At the DFT (r2SCAN) level, Ca₃F₃P in P2₁/m, No. 11 shows a V/N of 20.6 A^3/atom.

At the optB86b-vdW level, I₆PtSe₂ in P1̄, No. 2 shows a V/N of 35.4 A^3/atom.

According to hybrid DFT (HSE06), β-NNb₂ has a V/N of 13.2 A^3/atom.

According to DFT-PBEsol, IrMgNiSc in F4̄3m, No. 216 (on the lattice of MgScIrRh) has a net spin moment of 0.00 μ_B/atom.

According to hybrid DFT (HSE06), Cd₄SnTe₅ in I4/mmm, No. 139 has an E_f of -0.37 eV atom⁻¹.

According to hybrid DFT (HSE06), O₄ScV in P2/c, No. 13 has a V/N of 10.2 A^3/atom. In experiments on O4ScV (I41/amd), the volume is 11.72 Å³/atom (diffraction).

According to WC, CsH₆InLiRb in P3m1, No. 156 (-0.8% biaxial strain in the (0001) plane) has a calculated smallest direct gap of 1.609 eV.

According to hybrid DFT (HSE06), CsIO₃ in Pmn2₁, No. 31 has an absorption edge at α = 10 μm⁻¹ of 4.380 eV, a spectral reflectance at 589 nm of 11.50 %, a RI at 589 nm of 2.026, an imaginary refractive index (589 nm) of 0.000, a RI at 193 nm of 1.958 and an imaginary refractive index (193 nm) of 0.813.

According to DFT-PBEsol, Ni₂Sc₃Zn in P4/mmm, No. 123 (+1.2% biaxial strain in the (100) plane) has a length of lattice vector c of 9.678 Å, a mass density of 5.383 g/cm3, a mean distance to the closest neighbouring atom of 2.738 Å, a smallest first-neighbour distance of zinc of 2.868 Å, a longest Zn bond length in the first coordination shell of 3.280 Å and an out-of-plane strain normal to (100) of -1.127 %.

At the DFT-PBEsol level, Ir₃Ru in Pmmm, No. 47 shows a density of states within about 0.2 eV of the Fermi energy of 0.936 states/eV per atom, a mean magnitude of the group velocity on the Fermi surface of 5.504 10⁵ m/s, an orientationally averaged unscreened plasma frequency of 9.741 eV, a ρ × λ (directional average) of 4.093 10⁻¹⁶ Ω m² and a total energy with respect to the I4/mmm structure of 7.66 meV/atom.

At the PBEsol+DMFT level, CoIn₂Sc₃ in P4/mmm, No. 123 shows a calculated bandgap energy of 0.00 eV.

At the OFR2 level, Al₈BaSc₃ in P3m1, No. 156 shows an E_f of -0.35 eV atom⁻¹.

At the hybrid DFT (HSE06) level, Fe2CoPb in F-43m shows a density of states within about 0.2 eV of the Fermi energy of 0.424 states/eV per atom, a spin polarisation near the Fermi level of -56.06 % and a largest on-site spin moment of 3.237 Bohr magnetons.

At the DFT (r2SCAN) level, triclinic CaGe₂O₅ (+2% biaxial strain in the (100) plane) shows a V/N of 11.7 A^3/atom. When unstrained CaGe2O5 (P-1) is measured, the volume is 11.35 Å³/atom (diffraction).

According to hybrid DFT (HSE06), Cl₂F₂Mn in P2/c, No. 13 (at 4.5 GPa) has a net spin moment of 0.60 μ_B/atom.

According to DD-r2SCANH, defect chalcopyrite CdIn2Te4 in I-4 has a calculated smallest direct gap of 1.879 eV. Experimentally, CdIn2Te4 (I-4) has a smallest direct gap of 1.25 eV.

According to hybrid DFT (HSE06), t-HfO₂ (+1.5% uniaxial strain along [001]) has a mean transverse strain ε_trans of -0.135 %.

At the DFT (r2SCAN) level, Cs₄F₅In in I4, No. 79 shows a V/N of 25.6 A^3/atom.

According to optB86b-vdW, La2GaFeO6 in R-3 (remark: not the ground state) has a largest on-site spin moment of 3.950 Bohr magnetons.

According to DFT-PBEsol, P₄SiSnZn₂ in I4̄, No. 82 has a static dielectric constant ε_0 of 13.6.

According to PET-OMAD-S (machine-learned potential), defect chalcopyrite ZnGa2Te4 in I-4 has an E_f of -0.33 eV atom⁻¹.

At the PET-OMAD-S (machine-learned potential) level, Mg2HgO3 in I4/mmm (remark: without LO-TO splitting) shows a maximum zone-center phonon frequency (no LO-TO splitting) of 539 cm^-1.

According to DFT (r2SCAN), LiMg₂ in C2/c, No. 15 has a V/N of 21.4 A^3/atom.

At the RPA@r2SCAN level, BiKSr in F4̄3m, No. 216 shows an E_f of -0.77 eV atom⁻¹.